DFT results

Ga3AlAs4 (Pmm2), neutral As-on-Ga antisite (site 1 of 2), 32-atom cell, from the pure elements / PET-OMat-S (machine-learned potential) / formation energy 1.86 eV
rutile MoO2 (P4_2/mnm) / r2SCAN / DOS near E_F (about ±0.2 eV) 0.279 states/eV per atom
Sr2CuO3 (Immm) / PBE / DOS near E_F (about ±0.2 eV) 0.114 states/eV per atom
Cu2O (111) surface (Pn-3m), 12.2 Å thick layer / PBEsol / mean NN distance 1.840 Å / film thickness (nucleus to nucleus) 11.17 Å / minimum distance between any two atoms 1.821 Å
KO3Cl (Pnma), (100) surface, 20.7 Å film / PBEsol / CBM depth below vacuum 1.20 eV
S (Pbam) / PBEsol+D3 / DOS near E_F (about ±0.4 eV) 0.430 states/eV per atom
InBF4 (Pnma), neutral F vacancy (site 1 of 3), 24-atom cell / WC / cell spin magnetic moment 1 μB / largest atomic spin magnetic moment 0.396 μB
Ba4Cl5F3 (Pm) / r2SCAN+rVV10 (remark: doubtful) / hole effective mass m_h* harmonically averaged over directions 2.874 m_e
Ta2NbC3 (Immm), (010) surface, 9.0 Å film / PET-OMat-S (machine-learned potential) / surface energy 1.16 J/m^2
CdCl2-type Cl2Co (R-3m), ultrathin sheet, N = 2 layers / vdW-DF-cx / total magnetic moment per atom 1.00 μB per atom
Ta2W3 (010) surface (Fmmm), 4.6 Å thick layer / PBEsol / mean NN distance 2.635 Å / film thickness (nucleus to nucleus) 2.281 Å / minimum distance between any two atoms 2.552 Å
MgZr3 (111) surface (Pm-3m), 7.7 Å thick layer / PET-OMat-S (machine-learned potential) / surface energy 1.38 J/m^2
IrPd2 (010) surface (Cmmm), 11.6 Å thick layer / PBE / DOS near E_F (about ±0.2 eV) 1.692 states/eV per atom
B1 ClLi (110) surface, 20.0 Å thick layer / HSE06@PBE / calculated smallest direct gap 6.431 eV [observed: bulk ClLi (Fm-3m): band gap = 9.4 eV]
GeSi (I-4m2), S(Ge) (next to 2 Ge and 2 Si), doped at 1 in 15, biaxially strained by -0.8% in the (001) plane / PBEsol / energy of substitution 1.06 eV
Cl4Th (110) surface (I4_1/amd), 11.9 Å thick layer / HSE03 / E_vac − E_VBM 8.97 eV
CoTe2 (Pnnm), Ni substituting for Co, 1 in 8 / PBEsol / cell length a 5.265 Å / length of lattice vector b 6.212 Å / lattice constant c 3.867 Å / average nearest-neighbor distance at the 6-coordinate dopant site 2.581 Å / atomic volume change ΔΩ/Ω_0 0.571 %
Cd3ZnS4 (P1), neutral Cd-on-Zn antisite, 32-atom cell / HSE06@PBE / calculated maximum gap around the Fermi energy 2.319 eV / calculated E_LUMO − E_HOMO 2.319 eV
CoIrSi2 (P2_1) / LDA (VWN) / calculated energy band gap 0.00 eV
Ni8Al4Bi3Sb (Cm) / PET-OMat-S (machine-learned potential) / G_Hill 38.70 GPa / Young's modulus (Voigt–Reuss–Hill average) 104.0 GPa / highest Γ-point phonon frequency of the simulation cell 318.0 1/cm / mixing energy relative to Ni2AlBi and Ni2AlSb in the Pmn21 structure 10.48 meV per atom
PdHfO3 (R-3), (11-20) surface, 5.5 Å film / PBEsol (remark: doubtful: the cells may differ in a second way, such as a distortion that only some of them made, so their differences needn't come from the stated change) / E_vac − E_VBM 5.88 eV
InGaSe2 (Cm), sheet, 2 layers / PBE+D3(BJ) / mean NN distance 2.541 Å / distance between the outermost atomic planes 13.33 Å / mean layer spacing 8.128 Å
AlGa9In2N12 (Cm) / PBEsol / hole effective mass m_h* harmonically averaged over directions 0.454 m_e / mixing energy relative to InGa3N4 and AlGa3N4 in the Cm structure -5.891 meV per atom
GaIn2P3 (11-20) surface (P3m1), 8.1 Å thick layer / PBEsol / CBM depth below vacuum 4.03 eV
Li2CdPb (Fm-3m), Hg substituting for Cd, 1 in 8 / PBE (remark: doubtful) / DOS near E_F (about ±0.4 eV) 0.302 states/eV per atom
BiO4P (001) surface (Cmcm), 7.2 Å thick layer / HSE06@PBE / calculated smallest direct gap 5.734 eV
HfO4Si (110) surface (I4_1/amd), 4.6 Å thick layer / PBE / CBM depth below vacuum 3.80 eV
Zr10Al6O (P-31m), neutral Zr vacancy (site 3 of 3), 34-atom cell, from the pure elements / PET-MAD-S 1.6 (machine-learned potential) / formation energy 2.29 eV
Ag, Pd(Ag), Pd doping level: 3.7% / r2SCAN+SOC (remark: doubtful) / DOS near E_F (about ±0.4 eV) 0.324 states/eV per atom
ReSi (P213), (001) surface, 4.8 Å film / PET-OMAD-S (machine-learned potential) / surface energy 2.18 J/m^2
C2WZr (11-20) surface (P-6m2), 6.1 Å thick layer / PBEsol (remark: doubtful) / DOS near E_F (about ±0.2 eV) 0.380 states/eV per atom
InGaPSb (P3m1), neutral In-on-Sb antisite, 36-atom cell / PBEsol / DOS near E_F (about ±0.4 eV) 0.200 states/eV per atom